First-principles data

formula & space group & case & functional & remark & calculated band gap [eV] & observed \\
\hline
trigonal Mg2Cu & P-3m1, No. 164 & - & HSE06 & - & 0.00 & Mg2Cu (Fddd): band gap 0 eV (metallic, no gap) \\
orthorhombic Ta2W6NbCo & Amm2, No. 38 & - & HSEsol & - & 0.00 & - \\
monoclinic Ti2Co7 & C2/m, No. 12 & - & r2SCAN & doubtful & 0.00 & - \\
orthorhombic In2GaAlN4 & Amm2, No. 38 & uniaxial [100] strain of -1% & HSE06 & - & 1.86 & - \\
tetragonal Mn2Ga5 & P4/mbm, No. 127 & (110)-plane biaxial strain: +2.4% & HSE06 & - & 0.00 & - \\
orthorhombic La4Ga3Sn & Pmm2, No. 25 & - & PBEsol & - & 0.00 & - \\
trigonal NbV5C3 & P31m, No. 157 & - & HSE06 & - & 0.00 & - \\
Ge2SeTe & - & nanosheet, -1.5% in-plane biaxial strain & N12-SX & doubtful: it relaxed to a cell whose proportions differ from the given one's by over 8% & 0.95 & - \\
Li2Ti7Nb6O30 & P3 & -4.5% uniaxial strain along [1-100], other dimensions held & r2SCAN & - & 2.98 & - \\
rock-salt yttrium monoselenide & - & under an applied pressure of 4.5 GPa & PBEsol & - & 0.00 & YSe (Fm-3m) at ambient pressure: band gap 0 eV (a metal, no gap) \\
Hf3S4Te2 & P3m1 & - & HSE06+D3(BJ) & - & 0.00 & - \\
orthorhombic Cu2ZrSe2Te & Imm2, No. 44 & - & rev-vdW-DF2 & - & 0.45 & - \\
cubic Ca6AlGaO2 & Fm-3m, No. 225 & - & LDA & - & 0.00 & - \\
Cd5Hg2STe6 & Cm & +2.4% biaxial strain in the (001) plane & evGW@r2SCAN & - & 0.84 & - \\
monoclinic NbVB6 & Cm, No. 8 & - & HSE06 & - & 0.00 & - \\
K4CuAgSbBi & Cm & - & ωB97X & - & 5.28 & - \\
rhombohedral CaTlInPbBr6 & R3, No. 146 & - & SCAN & - & 3.46 & - \\
C8H6N2O2Te4 & P-1 & at 1.5 GPa & optB86b-vdW & - & 0.00 & - \\
rhombohedral LaTlS2 & R-3m, No. 166 & - & HSE06 & - & 2.69 & - \\
tetragonal Ti3Mo4 & I4/mmm, No. 139 & under an applied pressure of 2.5 GPa & HSE06 & - & 0.00 & - \\
monoclinic indium disilicate & C2/m, No. 12 & under an applied pressure of 10 GPa & evGW0@r2SCAN & - & 6.00 & - \\
tetragonal Ti3MoRu3Co & P4mm, No. 99 & +3% (100) biaxial strain, out-of-plane dimension fixed & HSE06 & - & 0.00 & - \\
FeF2 & I4/mmm & - & PBEsol & - & 0.00 & - \\
Cs2NaSmCl6 & Fm-3m & - & WC & - & 0.00 & Cs2NaSmCl6 (Fm-3m): optical gap 4.71 eV (nanostructure, UV-vis absorption) \\